Computed values

crystal; space group; system; theory; remark; average volume per atom [A^3/atom]; experiment
MgO; -; -; SCAN; -; 9; volume = 9.35 Å³/atom (300 K, diffraction)
Pb4S2SeTe; P2/m; -1% biaxial strain in the (001) plane; PET-MAD-S 1.6 (machine-learned potential); -; 29; -
ZrSi2O6; C2; -; WC; -; 16; -
trigonal Mg3As2; -; -; vdW-DF-C09; -; 21; Mg3As2 (Pn-3m): volume = 22.70 Å³/atom (diffraction)
HFeSe2; Pnnm; -; GGA-PBEsol; -; 14; -
Ta5Nb2Ru7; P4/mmm; -; MACE-MPA-0 (machine-learned potential); -; 16; -
murashkoite (FeP); -; -; MACE-MPA-0 (machine-learned potential); -; 11; volume = 11.80 Å³/atom (diffraction)
In2GaAlN4; Ama2; -; GGA-PBE; -; 13; -
ordered Hf0.375Ti0.625N; P4/mmm; -; SevenNet-l3i5 (machine-learned potential); -; 11; -
beta-LiAl; Fd-3m; pressurized to 2.5 GPa; LDA; -; 15; -
Sr2ScNbO6; Pmm2; -; GGA-PBEsol; -; 13; -
ordered SnS0.25Se0.75; P4/mmm; -; SevenNet-l3i5 (machine-learned potential); -; 27; -
Ga2AlAs3; Imm2; uniaxial [010] strain of +1.6%; GGA-PBEsol; -; 23; -
β-ZrNCl; -; pressurized to 1.5 GPa; vdW-DF-cx; -; 17; ZrNCl (R-3m) at ambient pressure: volume = 17.29 Å³/atom (diffraction)
Gd2CuO4; I4/mmm; (001) in-plane biaxial strain of -3%; MACE-MPA-0 (machine-learned potential); -; 13; unstrained Gd2CuO4 (I4/mmm): volume = 12.85 Å³/atom (diffraction)
cubic CsMnF3; Pm-3m; -; LDA; not the ground state; 15; -
L12 MgAg3; -; (001) in-plane biaxial strain of +1.5%; TPSS; -; 18; unstrained MgAg3 (Pm-3m): volume = 17.34 Å³/atom (diffraction)
SnPb3Se2Te2; Pm; -; LDA; -; 30; -
Sn2Cd2Se3Te; P4/mmm; -; LDA; -; 25; -
cubic double perovskite Ba2AgO6I; -; -; MACE-MPA-0 (machine-learned potential); -; 16; -
MoRu; P-6m2; +1.6% biaxial strain in the (0001) plane; PET-MAD-S 1.6 (machine-learned potential); -; 15; -
AuAg9In2; Cmmm; pressurized to 3 GPa; PET-OMat-S (machine-learned potential); -; 18; -
Hg6S2SeTe3; Cm; -; GGA-PBEsol; -; 31; -
Cd2AgIn; F-43m; -; r²SCAN; -; 22; -